Calculated properties

Crystal, Symmetry, System, measured, Functional, Remark, Result
aluminium phosphide (AlP), P6̄m2, -, "AlP (F-43m): band gap = 2.45 eV (300 K, indirect absorption edge)", HSE06, -, calculated energy band gap 0.00 eV
ordered Mo₀.₂₅W₀.₇₅N, Amm2, -, -, PET-OMAD-S (machine-learned potential), -, B_0 350 GPa
PtIrW₂, P4/mmm, -, -, LDA, -, "c13 237.2 GPa; c33 616.5 GPa; c44 242.6 GPa; Poisson's ratio (Hill) 0.263; speed of sound (longitudinal, polycrystalline) 5.461 km/s; polycrystalline transverse sound velocity 3.095 km/s"
In₂Pt₂CdMg, P4̄m2, -1% (001) biaxial strain, -, r2SCAN, -, ε_⊥ (normal to the (001) plane) 1.252 %
Pb₅Sn₃Rh₄, P4̄3m, -, -, HSE06, -, calculated energy band gap 0.00 eV
GeNbSi2C3Sn, Cm, on the lattice of GePbSi2C3Sn, -, r2SCAN, without LO-TO splitting, top zone-centre optical mode 648 1/cm
Mn2GeSe4, Cmmm, on the lattice of Mn2SnSe4, -, MACE-MPA-0 (machine-learned potential), -, lowest optical phonon frequency at Γ (imaginary shown as negative) 54.85 1/cm
Si₃GeSn₂, P3m1, -, -, MACE-MPA-0 (machine-learned potential), -, ΔH_f 0.13 eV atom⁻¹
AlGa₂As₂Sb₅, R3m, -, -, HSE06, -, ΔH_f 0.00 eV atom⁻¹
IrAsTe, Pca2₁, -, -, PET-MAD-S 1.6 (machine-learned potential), -, "Voigt–Reuss–Hill shear modulus 80.52 GPa; Hill-averaged Young's modulus 201.2 GPa; Poisson's ratio (Hill) 0.249; speed of sound (longitudinal, polycrystalline) 4.698 km/s; polycrystalline transverse sound velocity 2.715 km/s; Debye temperature (elastic) 330.6 K"
AgLaBaS₃, Cmcm, -1.5% [001] uniaxial strain, -, MACE-MPA-0 (machine-learned potential), -, mean atomic volume 26.5 Å³/atom
AlNaFr₂F₆, Fm3̄m, -, -, HSE06, -, calculated smallest direct gap 8.254 eV
NbTaGe₂Si₂, Amm2, -, -, mBEEF, -, average DOS within approximately ±0.2 eV of the Fermi level 0.284 states/eV per atom
Hf2S3Se, P-3m1, -, -, B3LYP, -, calculated energy band gap 1.93 eV
ZnInTlSiTe₄, I222, +1.5% [100] uniaxial strain, -, SevenNet-l3i5 (machine-learned potential), -, mean atomic volume 32.5 Å³/atom
Ta6CN2, P-31m, -, -, r2SCAN, -, average DOS within approximately ±0.2 eV of the Fermi level 0.304 states/eV per atom
Ge3Ga3Sb3SeS2, P31m, +2% uniaxial strain along [11-20], -, MACE-MPA-0+D3(BJ) (machine-learned potential), -, mean atomic volume 26.6 Å³/atom
PtCuTi, P6₃/mmc, with the lattice vectors of TiIrPt, -, LDA, -, average DOS within approximately ±0.2 eV of the Fermi level 0.778 states/eV per atom
Zn₂HgMgTe₂Se₂, C2, -, -, r2SCAN, -, crystallographic density D_x 5.665 g/cm^3; mean NN distance 2.562 Å; lattice constant a 13.74 Å; b lattice parameter 6.037 Å; cell parameter along the c axis 6.053 Å; cell angle beta (conventional cell) 116.1 deg
MoZrN, P31m, -, -, HSE06, -, calculated energy band gap 0.00 eV
MoYN₃, Ama2, -1.5% (010) biaxial strain, -, r2SCAN, -, strain energy E_s 5.166 meV per atom; mean in-plane stress σ_∥ (positive = tensile) -3.775 GPa
AlLu₂CaO, P4/mmm, -, -, SCAN+rVV10, -, mean atomic volume 19.6 Å³/atom
potassium fluoroselenite (KSeO₂F), P2₁/m, -0.8% [100] uniaxial strain, -, r2SCAN, -, strain energy E_s 0.156 meV per atom; axial stress under uniaxial loading (tensile positive) -0.347 GPa
HgCd3S2Te2, P3m1, -, -, PBEsol, -, lowest optical phonon frequency at Γ (imaginary shown as negative) 18.94 1/cm
TlScZnSSe₃, P1, -, -, WC, -, orientationally averaged effective hole mass (harmonic average) 0.487 m₀
C₄O₆, P2₁/c, -, -, r2SCAN+D3(BJ), without LO-TO splitting, top zone-centre optical mode 1920 1/cm
Nb3IrPd2, P4/mmm, -, -, HSE06, -, calculated energy band gap 0.00 eV
Au2AgZn, R-3m, -, -, BLYP, -, average DOS within approximately ±0.2 eV of the Fermi level 0.275 states/eV per atom; average Fermi velocity 11.39 10⁵ m/s; polarization-averaged intraband plasma energy 8.415 eV; in-plane Drude plasma frequency 8.202 eV; free-carrier plasma energy in the c direction 8.825 eV; ρ_0λ averaged over transport directions 9.431 10⁻¹⁶ Ω m²
ZrTiN2, Pmmn, -, -, PBEsol, -, ΔH_f -1.88 eV atom⁻¹
InScSe₂, P6₃/mmc, -, -, r2SCAN+rVV10, -, mean atomic volume 24.9 Å³/atom
WHfN, P31m, -, -, r2SCAN, -, calculated energy band gap 0.00 eV
MoSrF₆, I4/m, -, -, HSE06, -, magnetic moment 0.25 μB per atom